- NbSeF₂ (space group P4/mmm): SCAN V/N 20.9 Å³ per atom
- hexagonal close-packed tin, at 1.5 GPa: BLYP V/N 30.5 Å³ per atom; vs observed: Sn (I41/amd) at ambient pressure: volume = 27.06 Å³/atom (298 K, diffraction)
- Mo₃WS₈ (space group P6̄m2), (0001) plane strained biaxially by -2.4%: rVV10 lattice constant a 3.137 Å, unit cell dimension c 25.16 Å, density ρ 5.638 g/cm³, average nearest-neighbor distance ⟨dNN⟩ 2.420 Å, shortest S nearest-neighbour distance 2.419 Å, longest S–X distance (X = first-shell neighbor) 2.425 Å
- Cd₄SSeTe₂ (space group P4̄2m): PBEsol me* 0.05 m₀
- IrMoO₆ (space group P4/mmm): PBE density of states at the Fermi level 0.365 states/eV per atom
- TiZrSi₄ (space group Amm2), (001) plane strained biaxially by +1%: PBEsol V/N 15.3 Å³ per atom
- Ga₂NP (space group P3m1): PBE+D4 V/N 15.7 Å³ per atom
- Sn₃HfO₈ (space group I4̄2m), at 7.5 GPa: optB88-vdW me* 0.25 m₀
- TiSnS4 (space group P-3m1), -1.6% biaxial strain in the (0001) plane: LDA (remark: doubtful: the gap is so narrow that the bands may be crossed or inverted) computed band gap 0.08 eV
- CuNi₃ (space group I4/mmm), +1.5% [110] uniaxial strain: MEAM (force field) E_strained − E_unstrained 1.600 meV per atom, uniaxial stress (tension positive) 2.982 GPa
- AlGaNP (space group P3m1), +1% [0001] uniaxial strain: PBEsol frequency of the lowest Γ-point optical mode (negative values denote imaginary frequencies) 119.5 1/cm
- AuBiS2 (space group P3m1): PBE+D3(BJ) density ρ 7.434 g/cm³, average nearest-neighbor distance ⟨dNN⟩ 2.586 Å
- Mo₅W (space group C2/m), (100) plane strained biaxially by +1%: r2SCAN computed band gap 0.00 eV
- Zn₂MgS₂Se (space group P3m1): PBE elastic stiffness c13 36.06 GPa, elastic stiffness c33 110.2 GPa, elastic stiffness c44 19.97 GPa
- cubic SrTiO3 (space group Pm-3m), +2.4% uniaxial strain along [111], other dimensions held: PBE+U E_strained − E_unstrained 6.389 meV per atom, uniaxial stress (tension positive) 6.990 GPa
- FeB-type titanium monosilicide (space group Pnma): PBEsol N(E) within ~0.2 eV of EF 0.297 states/eV per atom